With PBEsol, we obtain for C2HfN2W3 (Pmm2, orthorhombic) a calculated band-gap energy of 0.00 eV.
Experiment gives ZrO2 (P21/c) a volume of 11.88 Å³/atom (diffraction). Calculations on zirconia (ZrO2) (C2/m, monoclinic) with rigid-ion Morse (force field) yield an average volume per atom of 15.1 Å³/atom.
Calculations on CuAu-ordered GaInP2 (P-4m2) with GFN1-xTB (tight binding) yield a minimum optical phonon frequency ω_min at the Γ point (imaginary modes negative) of 69.14 1/cm.
Experiment gives SnS2 (P-3m1) a bulk modulus of 27.9 GPa. With r²SCAN+rVV10, we obtain for tin disulfide (SnS2) (I-42d, tetragonal) a K_0 of 20 GPa.
Calculations on ordered Hf0.75Zr0.25Se2 (Pmm2, orthorhombic) with HSE06@PBE yield a calculated band-gap energy of 1.06 eV.
With PBE0@PBE, we obtain for HfO4Sn (Cmmm, orthorhombic) (+2.4% (001) biaxial strain, out-of-plane dimension fixed) a calculated band-gap energy of 4.54 eV.
Calculations on chromium niobate (CrNbO4) (Cmmm, orthorhombic) (ferromagnetic (001) planes stacked antiferromagnetically) with PBEsol+U yield a total magnetic moment per atom of 0.00 μ_B/atom.
Calculations on KO6ScTi2 (P4/mmm, tetragonal) (fixed KScNb2O6 cell) with r2SCAN yield a mean NN distance of 2.125 angstrom and an average nearest-neighbor distance at the 6-coordinate Ti site of 2.001 angstrom.
Calculations on nickel monosilicide (NiSi) (P63/mmc, hexagonal) with PBEsol yield a density of states within about 0.2 eV of the Fermi energy of 0.444 states/eV per atom and an avg. Fermi velocity v_F of 6.932 10⁵ m/s.
Calculations on iron telluride (FeTe) (P4/nmm, tetragonal) (fixed FeSe cell) with r²SCAN+rVV10 yield a density of states within about 0.2 eV of the Fermi energy of 0.433 states/eV per atom, an avg. Fermi velocity v_F of 4.860 10⁵ m/s, a spin polarization near E_F of 11.89 % and a maximum local spin moment of 2.262 Bohr magnetons.
Calculations on AlInO5Zn2 (P63/mmc, hexagonal) with MACE-MPA-0 (machine-learned potential) yield an elastic constant C44 of 42.77 GPa, a VRH Poisson's ratio of 0.350, a polycrystalline longitudinal elastic wave velocity v_l of 6.360 km/s, a transverse acoustic velocity v_T in polycrystalline form of 3.054 km/s and a Debye temperature from elastic constants of 448.1 K.
With PBE, we obtain for Al2O6ScY (P-3m1, trigonal) a Debye temperature from elastic constants of 690.2 K.
Experiment gives MgTiO3 (geikelite, R-3) a formation enthalpy of -1572.8 kJ/mol (298.15 K). With MACE-MPA-0 (machine-learned potential), we obtain for magnesium titanate (MgTiO3) (Cm, monoclinic) a formation energy of -2.97 eV/atom.
Calculations on BeTa2 (I4/mcm, tetragonal) with PBEsol yield a formation energy of -0.15 eV/atom.
With LDA, we obtain for Cu3Ni3Sn2 (Pmm2, orthorhombic) a d_max from Ni to its first coordination shell of 2.702 angstrom.
With PET-OMat-S (machine-learned potential), we obtain for PtPdSi (P4/nmm) an average volume per atom of 15.7 Å³/atom.